With PET-OMat-S (machine-learned potential), we obtain for HfZr3Nb2N6 (space group P3m1) (+0.5% biaxial strain in the (0001) plane) a volume per atom of 11.7 A^3/atom. Calculations on C (space group R-3m) (-2% biaxial strain in the (0001) plane) with LDA yield a volume per atom of 8.5 A^3/atom. As measured, unstrained C (Fd-3m) has a volume of 5.67 Å³/atom (293 K, diffraction).